We ran r2SCAN+rVV10 on half-Heusler YNiSb and found that its volume per atom is 20.9 Å³ per atom. Experimentally, it has a volume of 20.96 Å³/atom (diffraction).
We ran DFT-r2SCAN on an interstitial Ni atom in Y2PtGe (P2_1/m) and found that its E_b of one added Ni atom is -0.88 eV, its relaxation volume Ω_rel of an interstitial nickel atom is 8.1 Å3 and its net spin moment change of the simulation cell after inserting one nickel atom is 0.00 Bohr magnetons.
We ran DFT-r2SCAN on Cu2As2O7 (C2/m) and found that its bulk modulus B is 85 GPa.
When the Ca7Cu16MgS16 (0001) surface (P-3m1) is calculated with DFT-r2SCAN, the surface energy γ is 0.43 J/m².